With r2SCAN meta-GGA, we obtain for Ag2 Ca2 Mn1 Ni7 [Pm] a total magnetic moment per atom of 0.60 μB/atom.
With HSE06 hybrid DFT, we obtain for Al1 Mn1 Pt2 [Cmmm] ((010) biaxial strain, ε∥ = +3%, ε⊥ = 0) (remark: not the ground state) a total magnetic moment per atom of 1.16 μB/atom.
Calculations on As1 Gd1 Mg1 O1 [P4/nmm] with LDA+U+SOC yield a total magnetic moment per atom of 1.74 μB/atom.
Calculations on SrPdFeP2 [F222] (on the lattice of SrPdFeAs2) with DFT (PBEsol) yield a total magnetic moment per atom of 0.00 μB/atom.
Calculations on Co1 Cu4 Ti1 [F-43m] with MS1 yield a total magnetic moment per atom of 0.19 μB/atom.
With DFT (PBEsol), we obtain for Cu2MnSiS3Se [Cm] (at 2.5 GPa) a total magnetic moment per atom of 0.62 μB/atom.
Calculations on Ca2MnO4 [I4/mmm] (on the lattice of Ca2TaO4) with DFT-LDA yield a total magnetic moment per atom of 0.43 μB/atom.
Calculations on Cr7 Sn1 [I4/mmm] with DFT (PBEsol) (remark: doubtful) yield a total magnetic moment per atom of 0.23 μB/atom.
With DFT (PBEsol), we obtain for Cr2 N2 Ti3 V1 [P-3m1] a total magnetic moment per atom of 0.14 μB/atom.
Calculations on NaBaVF6 [P312] (+1% biaxial strain in the (0001) plane, other dimensions held) with DFT (PBEsol) yield a total magnetic moment per atom of 0.22 μB/atom.
With r2SCAN+SOC, we obtain for Re3 Se2 Te4 [P-6m2] a total magnetic moment per atom of 0.24 μB/atom.
With optB88-vdW+SOC, we obtain for Al2 Ru7 [P-3m1] a total magnetic moment per atom of 0.16 μB/atom.
Calculations on Fe3Cu2Co2 [C2/m] with DFT-LDA yield a total magnetic moment per atom of 1.47 μB/atom.
With PBEsol+SOC, we obtain for Ga4 Mn3 Pd1 Y2 [P-4m2] a total magnetic moment per atom of 1.00 μB/atom.
Calculations on Cs1 Dy1 Se2 [R-3m] (at the lattice parameters of DyTlSe2) with HISS yield a total magnetic moment per atom of 1.25 μB/atom.
With r2SCAN meta-GGA, we obtain for Ba2 Ru1 S6 Sr1 [I4/m] a total magnetic moment per atom of 0.00 μB/atom.
With optPBE-vdW, we obtain for Mn2CoGe [P4/mmm] a total magnetic moment per atom of 1.33 μB/atom. In the lab, Mn2CoGe (F-43m) shows a saturation moment per atom of 0.7475 μB (polycrystal, 5 K, SQUID).
Calculations on Ga4 Mn1 [Im-3m] ([110], [001] shear strain component = +1.5%) with DFT (PBEsol) (remark: not the ground state) yield a total magnetic moment per atom of 0.11 μB/atom.
Calculations on Fe3Rh2 [P4/mmm] with r2SCAN meta-GGA yield a total magnetic moment per atom of 2.33 μB/atom. In the lab, Fe0.6Rh0.4 (alloy) shows a saturation moment per atom of 2.26 μB (0 K).
With HSE06 hybrid DFT, we obtain for MnMoO4 [P4/nbm] (on the lattice of CaMoO4) a total magnetic moment per atom of 0.83 μB/atom.
Calculations on MnCu4Al5 [P4/mmm] with PBEsol+SOC yield a total magnetic moment per atom of 0.10 μB/atom.
With v2-sregTM, we obtain for Al1 Mn5 Si2 [I4/mmm] a total magnetic moment per atom of 0.72 μB/atom.
With DFT (PBEsol), we obtain for Cl6 Cr1 Rb1 V1 [P-31c] ((0001) biaxial strain, ε∥ = +1.5%, ε⊥ = 0) a total magnetic moment per atom of 0.67 μB/atom.
With HSE06 hybrid DFT, we obtain for Mn4TaNbO9 [P3c1] (on the lattice of Mg4TaNbO9) a total magnetic moment per atom of 1.33 μB/atom.
With DFT-LDA, we obtain for C6 Cr1 Si4 Zr1 [Pmm2] a total magnetic moment per atom of 0.07 μB/atom.
Calculations on cesium hexafluorocobaltate(IV) [Fm-3m] with HSE06 hybrid DFT yield a total magnetic moment per atom of 0.11 μB/atom.
Calculations on Mn3Fe3Pt2Ni2 [P4mm] (at 1.5 GPa) with DFT (PBEsol) yield a total magnetic moment per atom of 1.79 μB/atom.
With r2SCAN meta-GGA, we obtain for B2 Fe5 Si1 [I4/mcm] (at a pressure of 9 GPa) a total magnetic moment per atom of 1.29 μB/atom. Measurements on B2 Fe5 Si1 (tetragonal Cr5B3-type, I4/mcm) at ambient pressure find a saturation moment per atom of 1.169 μB (powder, 10 K, M(H) magnetisation).
Calculations on Fe3 Ta2 Zr1 [P4/mmm] (AFM stacking of FM (100) layers) with BEEF-vdW yield a total magnetic moment per atom of 0.00 μB/atom.
Calculations on cubic BaFeO3 [Pm-3m] (+2.4% uniaxial strain along [111], other dimensions held) with r2SCAN meta-GGA yield a total magnetic moment per atom of 0.80 μB/atom. Measurements on unstrained BaFeO3 (cubic perovskite, Pm-3m) find a saturation moment per atom of 0.7 μB (powder, in a saturating field, magnetisation).
With SOGGA, we obtain for Co3 Ir1 Ni1 [Imm2] (+2% biaxial strain parallel to (010)) a total magnetic moment per atom of 0.00 μB/atom.
Calculations on Ag2 Gd1 In1 [Pm-3m] with DFT (PBEsol) yield a total magnetic moment per atom of 1.83 μB/atom.